Calculations on TbVO4 [I41/a] with r2SCAN yield a bulk modulus K of 159 GPa. As measured, it has a bulk modulus of 163 GPa (powder, high-pressure XRD in neon).
With HSE06, we obtain for Rb3K(TeO3)2 [P-3m1] a calculated Eg^dir of 4.89 eV and a calculated electronic band gap Eg with SOC included of 4.72 eV.